Simulation summary

BaMnO₃ (barium manganite) [P6₃mc], based on the r²SCAN + U crystal structure by r2SCAN+U with independent particles and G0W0's gap, where absorption reaches 1 per μm (remark: by direct transitions alone, 0.59 eV above the indirect gap) -> theoretical Eg^opt 4.52 eV
rhombohedral antimony(III) telluride by HSE06 hybrid DFT (remark: of the electrons alone, at long wavelengths) -> refractive index n 5.09, optical anisotropy Δn 2.10 [measured: refractive index 9 (trigonal)]
barite-type lead(II) sulfate by DFT (PBE) -> cell volume per atom 14.1 Å³/atom
Fe₂Ge₃ [P4̄c2] by HSEsol -> theoretical energy band gap 0.12 eV
CsAg₅Te₃ [P4₂/mnm] by revPBE -> formation energy from the elements -0.31 eV/atom
B1 strontium sulfide by LAK -> unit-cell edge length a 6.080 Å [measured: a = 6.01 Å (rock salt)]
α-cesium chloride [Pm3̄m] by r2SCAN meta-GGA -> isotropic modulus of rigidity 10.9 GPa, E (polycrystalline average) 27.3 GPa, orientation-averaged Poisson's ratio 0.253, elastic modulus C44 9.2 GPa, elastic modulus C66 9.2 GPa [measured: shear modulus 10.1 GPa (298 K, Hill average of single-crystal elastic constants, ultrasonic), Young's modulus 25 GPa (cubic, 293 K, polycrystal average from single-crystal data), Poisson's ratio 0.266 (CsCl type, 298 K, Hill average from single-crystal constants, ultrasonic pulse), C44 8.04 GPa (CsCl type, single crystal, 298 K)]
WB4 [P63/mmc] by LAK -> elastic modulus C33 1012 GPa, elastic modulus C44 156 GPa, elastic modulus C66 240 GPa
lime (CaO) by B3LYP -> cell volume per atom 14.1 Å³/atom [measured: volume 13.97 Å³/atom (293 K, diffraction)]
WTe2 [Pmn21] by DFT-LDA -> net magnetic moment μ 0.00 Bohr magnetons per atom
Ti₄O₇ (tetratitanium heptoxide) [P1̄] by r2SCAN meta-GGA -> unit-cell edge length a 5.593 Å, b 6.924 Å, lattice parameter c 7.112 Å, interaxial angle alpha 64.17 degrees, angle β between lattice vectors a and c 71.09 degrees, γ 74.89 degrees [measured: a = 5.593 Å (X-ray diffraction, on the paper's own axes)]
rock-salt rubidium fluoride [Fm3̄m] by rev-vdW-DF2 -> unit-cell edge length a 5.646 Å [measured: a = 5.63 Å (NaCl structure, x-ray diffraction)]